Calculated properties

Task: estimate the r²SCAN result for MnPd12Bi3 (P4/mmm).
Answer: formation energy per atom -0.3 eV/atom

Q: What does r²SCAN give for LiCaPtIn (F-43m)?
A: The mass density is 7.58 g/cm³, the E_hull (compound itself excluded from the hull) is 68 meV per atom, the cohesive energy of the solid is 3.62 eV/atom and the N(E_F) is 0.52 per eV per atom.

Task: estimate the r²SCAN result for the Ti5Si3O (11-22) surface (P63/mcm).
Answer: surface energy 2.0 J/m²

Task: estimate the r²SCAN+U result for V2SiO5 (P-1).
Answer: bulk modulus 161 GPa

Task: estimate the r²SCAN result for CuHgTeBr (Pmma).
Answer: shear elastic modulus 10 GPa and elastic modulus 27 GPa

Q: What does r²SCAN give for the TiMoN2 (10-12) surface (P63/mmc)?
A: The surface energy is 1.1 J/m².

Q: What does r²SCAN+rVV10 give for NiAs-type lanthanum monoiodide?
A: The volume per atom is 33 Å³ per atom.
When it is measured, the volume is 32.46 Å³/atom (diffraction).

Task: estimate the r²SCAN+rVV10 result for the Cs4Li4CrMo3O16 (111) surface (P-43m) (no spin) (remark: perhaps lowered by a distortion).
Answer: surface energy 0.5 J/m²

Q: What does r²SCAN give for ZrPdAu (Pnma)?
A: The volume per atom is 18 Å³ per atom.

Q: What does r²SCAN give for Li6InN3 (Cc)?
A: The magnetic moment is 0.0 μ_B/atom.

Task: estimate the r²SCAN result for Li7AlNb2O10 (P1).
Answer: bulk modulus 112 GPa

Task: estimate the r²SCAN result for Zr2Mn2FeSi (Cmcm).
Answer: mass density 6.87 g/cm³, E_hull (compound itself excluded from the hull) 61 meV per atom, cohesive energy of the solid 4.94 eV/atom and N(E_F) 0.43 per eV per atom